First-principles data

r²SCAN predicts that layered alpha-AlLiO2 has a volume of 8.0 Å³ per atom. In experiments on AlLiO2 (P41212), the volume is 10.52 Å³/atom (diffraction).
r²SCAN predicts that Bi2Ca5SrBaSiO6 [Cmcm, orthorhombic] has a volume of 21.2 Å³ per atom.